[HSE06+D3(BJ)] Ca2P in R-3m: calculated band gap = 0.00 eV
[PBEsol] Ga4AlN5 in I-4m2: calculated band gap = 2.08 eV; vs measured: Al0.2Ga0.8N (alloy, P63mc): optical gap 3.88 eV (film, n-type, on sapphire, from transmission cut-off near 320 nm, nominal composition, optical transmission)
[GW (G0W0 from r²SCAN)] copper(I) dicyanamide in Cmcm, orthorhombic: calculated band gap = 3.40 eV
[MGGAC] SnSSe in I41md, tetragonal, uniaxial [110] strain of +1.5%: calculated band gap = 1.51 eV; vs measured: SnSSe (alloy, P-3m1): band gap 1.59 eV (nanostructure, diffuse reflectance)
[rSCAN] vacancy-ordered double perovskite cesium hexabromoplatinate(IV) in Fm-3m, cubic: calculated band gap = 1.53 eV; vs measured: optical gap 1.88 eV (powder)
[AM05] SnAg4Cu in C2/m, monoclinic: calculated band gap = 0.00 eV
[r²SCAN] Al3Pt2Ru2Ti in P4mm, tetragonal: calculated band gap = 0.00 eV
[HSE06] Ni2PdCo2 in C2/m, monoclinic: calculated band gap = 0.00 eV
[DD-r²SCANH] CaSrBa2O4 in P2/m, monoclinic, +3.6% shear deformation between [100] and [010]: calculated band gap = 4.83 eV
[r²SCAN] InCo2Ge2 in C2/m, monoclinic: calculated band gap = 0.00 eV
[HSE06] InZnCoHf in Imm2, orthorhombic: calculated band gap = 0.15 eV
[AK13] Mg3HgSeTe3 in P3m1, trigonal: calculated band gap = 1.53 eV
[HSE06] BeCd2MgSe4 in Pm, monoclinic, keeping the MgCd2BeS4 lattice: calculated band gap = 2.71 eV
[LDA] VNi2Si3 in P-4m2, tetragonal: calculated band gap = 0.00 eV
[r²SCAN] rhombohedral lanthanum aluminum oxide, under biaxial strain of +2.4% in the (10-10) plane, other dimensions fixed: calculated band gap = 4.34 eV; vs measured: unstrained LaAlO3 (R-3c): band gap 5.6 eV (single crystal, optical measurement)
[r²SCAN+rVV10] PtTi3Se8 in P-3m1, trigonal: calculated band gap = 0.00 eV
[HSE06] WRb2OCl5 in I4mm, tetragonal, uniaxial [001] strain of +1.5%: calculated band gap = 0.00 eV
[r²SCAN] TiCrNaS4 in Cm, monoclinic: calculated band gap = 0.63 eV
[HSE06] B2CS in I-42d, tetragonal: calculated band gap = 2.22 eV
[WC] scandium monogermanide in Cmcm, orthorhombic, +4.5% shear deformation between [001] and [100]: calculated band gap = 0.00 eV
[TASK] Zn4BeSeTe4 in Imm2, orthorhombic: calculated band gap = 2.72 eV
[r²SCANh] ScAcTeO6 in P312, trigonal, uniaxial [0001] strain of +2%: calculated band gap = 4.65 eV
[HSE06] ScAlN2 in P4/nmm, at 1.5 GPa: calculated band gap = 1.28 eV
[DD-RSH-CAM] PtSn2S3Se3 in Cm, monoclinic, pressure: 3 GPa: calculated band gap = 1.06 eV
[HSE12s] Sb3GaS3Se3 in R3, rhombohedral, keeping the In3GaS3Se3 lattice: calculated band gap = 1.21 eV
[HSE06] chalcopyrite silver gallium diselenide, under uniaxial strain of +2.4% in the [110] direction, other dimensions fixed: calculated band gap = 1.34 eV; vs measured: unstrained AgGaSe2 (chalcopyrite, I-42d): band gap 1.8 eV (298 K)
[r²SCAN+rVV10] Sn3CaSrO8 in Cm, monoclinic: calculated band gap = 3.13 eV
[HSE03] NiIr in P4/mmm, tetragonal: calculated band gap = 0.00 eV
[optB88-vdW] ZnTeO4 in P2/c: calculated band gap = 1.06 eV
[HSE06] InPd5 in P4/mmm, tetragonal: calculated band gap = 0.00 eV
[HSE06] AgMgCl3 in R-3, rhombohedral: calculated band gap = 4.55 eV
[PBEsol0] In2Al2PBi3 in P-4m2, tetragonal (remark: doubtful: the run may have ended in a false, metastable or unconverged electronic or spin state): calculated band gap = 0.00 eV